Calculated properties

trigonal MgZnSSe in P3m1, No. 156 was studied in MACE-MPA-0 (machine-learned potential), where its volume equals 23.5 Å³/atom.
PtNi3Ge4 in Pm (+1% biaxial strain in the (100) plane, other dimensions held) was studied in r²SCAN, where its density of states within about 0.2 eV of the Fermi level equals 0.348 states/eV per atom.
Within GGA-PBEsol, monoclinic TaNbSb2O10 in Pm, No. 6 ((100)-plane biaxial strain: -1.5%) is found to have a longest distance from O to its first shell of neighbours of 2.183 Å and a strain normal to the (100) plane of 0.866 %.
monoclinic LaAsP2 in C2/m, No. 12 ((010)-plane biaxial strain: -1.5%) was studied in GGA-PBE, where its volume equals 21.6 Å³/atom.
A two-dimensional (2D) nanosheet of HfVS4 was studied in GGA-PBEsol, where its formation energy equals -1.17 eV/atom.
monoclinic GaAlB2N4 in Cm, No. 8 was studied in TPSS, where its hole mass (harmonic mean over directions) equals 0.673 m_e.
Within PET-OMAD-S (machine-learned potential), InGaN2 in I-42d is found to have a volume of 13.3 Å³/atom.
Within PET-OMAD-S (machine-learned potential), GaAlNP in Pmm2 is found to have a volume of 15.1 Å³/atom.
HfTaSi2 in Pmm2 (on the lattice of TiTaSi2) was studied in GGA-PBEsol, where its density of states within about 0.2 eV of the Fermi level equals 0.482 states/eV per atom and its mean Fermi velocity equals 6.031 10⁵ m/s.
Within GGA-PBEsol, orthorhombic Mo3C in Cmcm, No. 63 (pressure: 6 GPa) is found to have a density of states within about 0.2 eV of the Fermi level of 0.649 states/eV per atom.
rutile tin dioxide in P4_2/mnm, No. 136 (-3% [001] uniaxial strain, lateral dimensions fixed) was studied in rigid-ion Morse (force field), where its energy relative to the unstrained cell equals 14.94 meV/atom and its uniaxial stress, positive in tension equals -13.69 GPa.
Within PET-OMAD-S+D3(BJ) (machine-learned potential), Rb5PI2 in P4/mmm (at 2 GPa) is found to have a volume of 42.5 Å³/atom.
Within DFT-LDA, Zr4CN3 in Cmmm is found to have a density of states within about 0.2 eV of the Fermi level of 0.273 states/eV per atom.
α-cristobalite GeO2 in P41212 was studied in SCAN, where its volume equals 14.4 Å³/atom. As measured, GeO2 (P42/mnm) has a volume of 9.21 Å³/atom (diffraction).
Within WC, C38-type manganese aluminum germanide is found to have a net magnetic moment of 0.59 μB/atom. In experiments on MnAlGe (P4/nmm), the saturation moment per atom is 0.567 μB (Cu2Sb type, spontaneous moment).
Within RPBE, Y6ScAlN8 in C2/m (remark: doubtful: it includes the strain energy of another functional's geometry) is found to have a formation energy of -1.60 eV/atom.
Within DFT-LDA, a two-dimensional (2D) nanosheet of GeYSbTe4 (remark: doubtful) is found to have an ionization energy of 6.25 eV.
PbBi4Te7 in P-3m1 was studied in rev-vdW-DF2, where its lattice constant a equals 4.453 Å, its lattice constant c equals 24.21 Å, its density equals 7.732 g/cm³ and its mean distance to the nearest neighbour equals 3.142 Å. When it is measured, a = 4.423, c = 23.876 Å (trigonal, XRD) and the density is 7.89 g/cm³ (kochkarite, calculated from X-ray cell).
C15 HfNi2 in Fd-3m was studied in vdW-DF-cx, where its volume equals 13.4 Å³/atom. As measured, it has a volume of 13.72 Å³/atom (diffraction).
Within MACE-MPA-0 (machine-learned potential), HgB2TiO6 in R-3 (-1.5% biaxial strain in the (0001) plane) is found to have an energy relative to the unstrained cell of 4.178 meV/atom and a mean in-plane stress, positive in tension of -4.096 GPa.
ZnCdGeSiO6 in R3 (+1% uniaxial strain along [0001]) was studied in r²SCAN, where its mean transverse strain equals -0.159 %.
Within r²SCAN, tetragonal VRh2Sn in I4/mmm, No. 139 ((001)-plane biaxial strain: +1%) is found to have a density of states within about 0.2 eV of the Fermi level of 0.679 states/eV per atom, a mean Fermi velocity of 3.134 10⁵ m/s, a spin polarisation near the Fermi level of 60.15 %, a largest spin moment on one atom of 1.767 μB, an energy relative to the unstrained cell of 2.046 meV/atom and a mean in-plane stress, positive in tension of 2.124 GPa.
Within PET-OMat-S (machine-learned potential), monoclinic Ni3Ag3In2 in Pm, No. 6 is found to have a volume of 15.8 Å³/atom.
Within rSCAN, CuAu-ordered copper indium diselenide (remark: doubtful: it includes the strain energy of another functional's geometry) is found to have a formation energy of -0.55 eV/atom. In experiments on CuInSe2 (I-42d), the formation enthalpy is -200 kJ/mol, or -0.52 eV/atom.
LiNbO3 in Pm-3m was studied in GW (G0W0@PBE), where its calculated smallest direct gap equals 3.567 eV. In the lab, LiNbO3 (R3c) shows a smallest direct gap of 4.12 eV (optical absorption).
Zr3Ge3N8 in R3 was studied in SevenNet-l3i5 (machine-learned potential) (remark: doubtful: it relaxed to a cell whose proportions differ from the given one's by over 8%), where its elastic constant C44 equals 51.55 GPa, its Poisson's ratio (Hill average) equals 0.295, its longitudinal speed of sound in a polycrystal equals 5.938 km/s, its transverse speed of sound in a polycrystal equals 3.204 km/s and its elastic Debye temperature equals 454.1 K.
Within MEAM (force field), hcp nickel is found to have a volume of 10.9 Å³/atom. In experiments on Ni (Fm-3m), the volume is 10.94 Å³/atom (293 K, diffraction).
Within GGA-PBE, rhombohedral RuAg in R-3m, No. 166 (fixed CoAg cell) is found to have a density of states within about 0.2 eV of the Fermi level of 1.257 states/eV per atom and a mean Fermi velocity of 3.839 10⁵ m/s.
tetragonal ordered Sc0.5Al0.5N in P4/mmm, No. 123 (pressure: 3 GPa) was studied in GGA-PBE, where its change in volume equals -1.361 %.
Within GGA-PBE, zinc-blende Si0.5Ge0.5 in F-43m, No. 216 ((110)-plane biaxial strain: -1.2%) is found to have a density of 3.855 g/cm³, a mean distance to the nearest neighbour of 2.409 Å, a shortest distance from Si to its first shell of neighbours of 2.409 Å, a longest distance from Si to its first shell of neighbours of 2.422 Å and a strain normal to the (110) plane of 0.568 %.
CoCu in P-6m2 was studied in PET-OMat-S (machine-learned potential), where its elastic constant C44 equals 48.67 GPa, its Poisson's ratio (Hill average) equals 0.331, its longitudinal speed of sound in a polycrystal equals 5.367 km/s, its transverse speed of sound in a polycrystal equals 2.698 km/s and its elastic Debye temperature equals 400.9 K.
cubic strontium titanate in Pm-3m, No. 221 was studied in HSEsol, where its calculated smallest direct gap equals 3.502 eV. Measurements on it find a smallest direct gap of 3.75 eV (cubic perovskite).